First-principles data

1. tetragonal In₅AlP₂As₄ (P4mm): DFT (r2SCAN) density ρ 6.169 g/cc, mean nearest-neighbour distance 2.698 Å, unit cell dimension a 3.930 Å, c-axis length 16.77 Å, avg. NN distance at the Al site (6 neighbors) 2.700 Å
2. RuCuF6 (P-31c): DFT (r2SCAN) density ρ 4.852 g/cc, mean nearest-neighbour distance 1.929 Å, unit cell dimension a 4.880 Å, c-axis length 9.249 Å, avg. NN distance at the Cu site (6 neighbors) 2.022 Å
3. monoclinic SrCa₃SiGe (Cm): DFT (r2SCAN) density ρ 2.928 g/cc, mean nearest-neighbour distance 3.059 Å, unit cell dimension a 15.80 Å, b-axis lattice constant 9.777 Å, c-axis length 12.02 Å, conventional unit cell angle β 131.1 deg
4. monoclinic In₃AlN₂As₂ (Cm): DFT (r2SCAN) density ρ 5.809 g/cc, mean nearest-neighbour distance 2.175 Å, unit cell dimension a 12.27 Å, b-axis lattice constant 3.852 Å, c-axis length 6.722 Å, conventional unit cell angle β 98.71 deg
5. trigonal Al₃SbAs₂ (P-3m1): DFT (r2SCAN) density ρ 4.894 g/cc, mean nearest-neighbour distance 2.653 Å, unit cell dimension a 3.768 Å, c-axis length 9.729 Å, avg. NN distance at the Sb site (6 neighbors) 2.901 Å
6. cubic Sr₂TiRuO₆ (Fm-3m): DFT (r2SCAN) density ρ 5.812 g/cc, mean nearest-neighbour distance 2.113 Å, unit cell dimension a 7.831 Å, avg. NN distance at the Ru site (6 neighbors) 1.969 Å
7. orthorhombic BaSrCdLaTe₄ (Imma), Imma order with 50% unlike pairs: DFT (r2SCAN) density ρ 5.620 g/cc, mean nearest-neighbour distance 3.240 Å, unit cell dimension a 9.340 Å, b-axis lattice constant 9.390 Å, c-axis length 13.30 Å
8. monoclinic Au₄Ag₂Cd₃ (C2/m): DFT (PBEsol) density ρ 13.77 g/cc, mean nearest-neighbour distance 2.816 Å, unit cell dimension a 9.517 Å, b-axis lattice constant 2.908 Å, c-axis length 11.96 Å, conventional unit cell angle β 102.4 deg
9. UPd4Al (F-43m): DFT (PBEsol) density ρ 11.43 g/cc, mean nearest-neighbour distance 2.751 Å, unit cell dimension a 7.376 Å, avg. NN distance at the Pd site (6 neighbors) 2.608 Å
10. Ti2Cr6C4AsP3 (Cm): DFT (r2SCAN) (remark: doubtful) density ρ 5.557 g/cc, mean nearest-neighbour distance 2.157 Å, unit cell dimension a 22.62 Å, b-axis lattice constant 3.146 Å, c-axis length 5.391 Å, conventional unit cell angle β 103.7 deg
11. ZrCo5 (F-43m): DFT (r2SCAN) density ρ 8.449 g/cc, mean nearest-neighbour distance 2.509 Å, unit cell dimension a 6.719 Å, avg. NN distance at the Zr site (16 neighbors) 2.817 Å
12. MgCu2-type PuAl₂: DFT (PBEsol) (remark: not the ground state) density ρ 8.602 g/cc, mean nearest-neighbour distance 2.887 Å, unit cell dimension a 7.721 Å, avg. NN distance at the Al site (6 neighbors) 2.730 Å; vs experiment: density = 8.06 g/cm³ (Cu2Mg type, X-ray), a = 7.84 Å (MgCu2 type)
13. monoclinic BiSeCl (P2₁/m): HSE06+D3 density ρ 5.830 g/cc, mean nearest-neighbour distance 2.842 Å, unit cell dimension a 6.220 Å, b-axis lattice constant 4.107 Å, c-axis length 7.212 Å, conventional unit cell angle β 90.87 deg
14. hexagonal V₃Co₂Ga₃ (P-62m): DFT (r2SCAN) density ρ 7.681 g/cc, mean nearest-neighbour distance 2.498 Å, unit cell dimension a 6.684 Å, c-axis length 2.681 Å, avg. NN distance at the V site (12 neighbors) 2.614 Å
15. trigonal Sn₂NbSe₃Te₃ (P3m1): r2SCAN+rVV10 density ρ 6.292 g/cc, mean nearest-neighbour distance 2.782 Å, unit cell dimension a 3.848 Å, c-axis length 19.56 Å, avg. NN distance at the Sn site (6 neighbors) 2.812 Å
16. tetragonal Ba₂ScSe₄ (I4/mmm): DFT (r2SCAN) density ρ 4.818 g/cc, mean nearest-neighbour distance 2.799 Å, unit cell dimension a 5.166 Å, c-axis length 16.41 Å, Se-site bond distance averaged over the first neighbor shell 2.630 Å
17. B2 VRu (Pm-3m): DFT (r2SCAN) density ρ 9.441 g/cc, mean nearest-neighbour distance 2.590 Å, unit cell dimension a 2.990 Å, avg. NN distance at the Ru site (12 neighbors) 2.723 Å; vs experiment: a = 3 Å (diffraction)
18. monoclinic Ni₂GaSnAl (P2₁/m): DFT (r2SCAN) density ρ 7.401 g/cc, mean nearest-neighbour distance 2.447 Å, unit cell dimension a 4.986 Å, b-axis lattice constant 4.107 Å, c-axis length 7.294 Å, conventional unit cell angle β 91.03 deg
19. Li9Mg2ZnO3 (P-3m1): DFT (r2SCAN) density ρ 1.880 g/cc, mean nearest-neighbour distance 2.174 Å, unit cell dimension a 5.727 Å, c-axis length 6.978 Å, avg. NN distance at the Zn site (12 neighbors) 2.803 Å
20. monoclinic Pt₃AgNi₄ (P2/m): DFT (PBEsol) density ρ 14.70 g/cc, mean nearest-neighbour distance 2.547 Å, unit cell dimension a 5.313 Å, b-axis lattice constant 2.691 Å, c-axis length 7.330 Å, conventional unit cell angle β 90.03 deg
21. Na5AuAs2 (R-3m): DFT (PBEsol) density ρ 4.137 g/cc, mean nearest-neighbour distance 2.826 Å, unit cell dimension a 5.027 Å, c-axis length 25.40 Å, Na-site bond distance averaged over the first neighbor shell 3.273 Å
22. orthorhombic RhCu₃Ag₂ (Amm2): DFT (r2SCAN) density ρ 10.18 g/cc, mean nearest-neighbour distance 2.599 Å, unit cell dimension a 4.424 Å, b-axis lattice constant 7.954 Å, c-axis length 4.722 Å, avg. NN distance at the Cu site (12 neighbors) 2.690 Å
23. rhombohedral AgPd₂Sn₄ (R-3m): DFT (r2SCAN) density ρ 8.523 g/cc, mean nearest-neighbour distance 2.748 Å, unit cell dimension a 4.390 Å, c-axis length 27.86 Å, avg. NN distance at the Pd site (8 neighbors) 2.772 Å
24. orthorhombic In₃AlO₆ (Cmc2₁): hybrid DFT (HSE06) density ρ 6.502 g/cc, mean nearest-neighbour distance 1.955 Å, unit cell dimension a 8.554 Å, b-axis lattice constant 10.37 Å, c-axis length 5.384 Å